{"compound": "intermetallic Sr2Ag4ZnIn3", "space_group": "P-4m2", "method": "r²SCAN", "Bader volume averaged over Sr sites [Å3]": 21.0, "Bader volume averaged over Ag sites [Å3]": 26.2, "Bader volume averaged over Zn sites [Å3]": 20.4, "Bader volume averaged over In sites [Å3]": 26.3}
{"compound": "intermetallic Ti5Rh4Ir", "space_group": "P4/mmm", "method": "r²SCAN", "Fermi-level DOS projected onto Ti 3d orbitals (per eV per Ti atom)": 1.14, "Fermi-level DOS projected onto Rh 4d orbitals (per eV per Rh atom)": 0.42, "Fermi-level DOS projected onto Ir 5d orbitals (per eV per Ir atom)": 0.29}
{"compound": "chromium boride CrB2", "space_group": "R-3m", "method": "r²SCAN", "shear elastic modulus [GPa]": 251, "tensile modulus [GPa]": 579, "Poisson's ratio ν": 0.15, "mass density [g/cm3]": 5.25, "hydrostatic bulk modulus [GPa]": 278, "A_U": 0.02, "lab value": "CrB2 (AlB2 type, P6/mmm): density = 5.16 g/cm³ (X-ray density); CrB2 (P6/mmm): shear modulus = 175 GPa (single crystal, 300 K, rectangular parallelepiped resonance), Young's modulus = 540 GPa, Poisson's ratio = 0.206 (single crystal, 300 K, rectangular parallelepiped resonance), bulk modulus = 230 GPa (powder, high-pressure X-ray diffraction)"}
{"compound": "Cs2Li2P2Se6", "space_group": "C2/m", "method": "r2SCAN+rVV10", "5p orbital population per Cs atom (occupied states)": 6.0, "DOS-weighted average of E − E_VBM over occupied Cs 5p states [eV]": -7.97, "3p orbital population per P atom (occupied states)": 3.0, "4p orbital population per Se atom (occupied states)": 4.7, "DOS-weighted average of E − E_VBM over occupied Se 4p states [eV]": -1.98}
{"compound": "Ti3V3N", "space_group": "Fd-3m", "method": "r²SCAN", "ħω_p [eV]": 1.98, "v_F,rms [×10⁵ m/s]": 1.40, "product of electrical resistivity ρ and carrier mean free path λ [×10⁻¹⁶ Ω m²]": 19.1}
{"compound": "barium nickel phosphide BaNi2P2", "space_group": "Fddd", "method": "r²SCAN", "interband ε_2 at 3 eV": 7.0, "interband ε_2 at 5 eV": 7.5}
{"compound": "ZrCuP", "space_group": "I4/mmm", "method": "r²SCAN", "real part of the dielectric function at 633 nm": 5.6, "absorptive part ε_2 of the complex permittivity for 633 nm light": 17}
{"compound": "Tl2CoBr2F2", "space_group": "C2/m", "method": "r2SCAN+U+rVV10", "V_zz(Tl) [×10²¹ V/m²]": -3.07, "EFG asymmetry (Tl)": 0.88, "V_zz(Co) [×10²¹ V/m²]": 8.41, "EFG asymmetry (Co)": 0.86, "absolute value of eQV_zz/h at the cobalt nucleus [MHz]": 85.4, "highest-frequency Co NQR line [MHz]": 16.8}
{"compound": "intermetallic Mg2In8Bi", "space_group": "P4/mmm", "method": "r²SCAN", "density of states at the Fermi level [per eV per atom]": 0.41}
{"compound": "strontium manganese chloride SrMnCl5", "space_group": "C2/c", "method": "r2SCAN+U+rVV10 shifted to the HSE06 gap", "long-wavelength limit of the optical refractive index n_∞": 1.88, "ε_∞": 3.52, "refractive index at a wavelength of 589 nm": 2.00, "birefringence Δn at long wavelengths": 0.231, "birefringence at 589 nm": 0.347, "photon energy at which the direct absorption coefficient reaches 1 μm⁻¹ [eV]": 2.42}
{"compound": "RaYbSi4N7", "space_group": "P63mc", "method": "r²SCAN", "energy above the ground-state hull [meV/atom]": 0.0, "cohesion energy [eV per atom]": 5.64, "mass density [g/cm3]": 6.46, "formation energy with SOC [eV per atom]": -1.370}
{"compound": "francium iridium oxide FrIrO3", "space_group": "P63/mmc", "method": "r²SCAN", "total magnetic moment per atom [Bohr magnetons per atom]": 0.00}